Computed values

CrB-type YSi
functional: GGA-PBEsol
formation energy: -0.93 eV atom⁻¹
observed: formation enthalpy -135 kJ/mol (298 K)

NbNiSr2O6 (Fm-3m)
functional: PBE+U
formation energy: -2.71 eV atom⁻¹

ordered In0.8Al0.2As (Cm)
functional: GGA-PBEsol
formation energy: -0.24 eV atom⁻¹

SnZnSeTe (R3m)
functional: PET-OMat-S (machine-learned potential)
formation energy: -0.34 eV atom⁻¹

TiTa2N3 (P-6)
functional: TPSS
remark: doubtful: it includes the strain energy of another functional's geometry
formation energy: -1.32 eV atom⁻¹

ordered In0.5Al0.5As (P4/mmm)
functional: r2SCAN+rVV10
formation energy: -0.15 eV atom⁻¹

2H-GaAs
functional: DFT-LDA
formation energy: -0.31 eV atom⁻¹
observed: GaAs (F-43m): formation enthalpy -17 kcal/mol (298 K)

MoTa4C5 (R-3m)
functional: r²SCAN
formation energy: -0.55 eV atom⁻¹

Nb2SrPbO6 (I-42m)
functional: GGA-PBE
formation energy: -2.40 eV atom⁻¹

InGaAsBi (Pmm2)
functional: PET-OMAD-S (machine-learned potential)
formation energy: -0.04 eV atom⁻¹

PtCoGeSi (Pmc21)
functional: r²SCAN
remark: doubtful: it includes the strain energy of another functional's geometry
formation energy: -0.44 eV atom⁻¹

Al9PdRhEu (P-6m2)
functional: SevenNet-l3i5 (machine-learned potential)
formation energy: -0.50 eV atom⁻¹

Al8Mn4Er (I4/mmm)
functional: GGA-PBE
formation energy: -0.35 eV atom⁻¹

VTlMgO4 (Pnma)
functional: PBE+U
formation energy: -2.24 eV atom⁻¹

CsCl-type PtSc
functional: SevenNet-l3i5 (machine-learned potential)
formation energy: -1.24 eV atom⁻¹
observed: formation enthalpy -209.6 kJ/mol

MnLi2F6 (P-3m1)
functional: r²SCAN
remark: doubtful: it includes the strain energy of another functional's geometry
formation energy: -2.92 eV atom⁻¹

NbTa3C3Si (Immm)
functional: LAK
remark: doubtful: it includes the strain energy of another functional's geometry
formation energy: -0.19 eV atom⁻¹

Sn8Ge7C (F-43m)
functional: r²SCAN
remark: doubtful: it includes the strain energy of another functional's geometry
formation energy: 0.21 eV atom⁻¹

K2TaNbO6 (P4/mmm)
functional: GGA-PBE
remark: doubtful: it includes the strain energy of another functional's geometry
formation energy: -2.58 eV atom⁻¹

CuSbSe2O8 (Pm)
functional: MACE-MPA-0 (machine-learned potential)
formation energy: -0.84 eV atom⁻¹

Co9Fe (P-6m2)
functional: PET-OMat-S (machine-learned potential)
formation energy: 0.02 eV atom⁻¹

TiBaCs2S4 (P-3m1)
functional: RPBE
formation energy: -1.34 eV atom⁻¹

Cd3HgS2Se2 (Pmm2)
functional: r²SCAN
formation energy: -0.63 eV atom⁻¹

SrSc2NbO6 (R32)
functional: GGA-PBEsol
formation energy: -2.98 eV atom⁻¹

ZnSc2O4 spinel
functional: GGA-PBE
formation energy: -2.92 eV atom⁻¹

BiLa4Sb (Cmcm)
functional: GGA-PBEsol
remark: doubtful: it includes the strain energy of another functional's geometry
formation energy: -0.84 eV atom⁻¹

TiBiKO4 (P4/nmm)
functional: GGA-PBEsol
formation energy: -2.22 eV atom⁻¹

In2Hf2O7 (C2/m)
functional: PW91
remark: doubtful: it includes the strain energy of another functional's geometry
formation energy: -2.50 eV atom⁻¹

Ti2Zr2HfO10 (R-3m)
functional: MACE-MPA-0 (machine-learned potential)
formation energy: -3.27 eV atom⁻¹

SnNbS4 (P-6m2)
functional: PET-OMat-S (machine-learned potential)
remark: doubtful: it includes the strain energy of another functional's geometry
formation energy: -0.51 eV atom⁻¹

SiGe (I-4m2)
functional: DFT-LDA
formation energy: 0.30 eV atom⁻¹

ZnGeO2 (P4mm)
functional: DFT-LDA
remark: doubtful: it includes the strain energy of another functional's geometry
formation energy: -1.34 eV atom⁻¹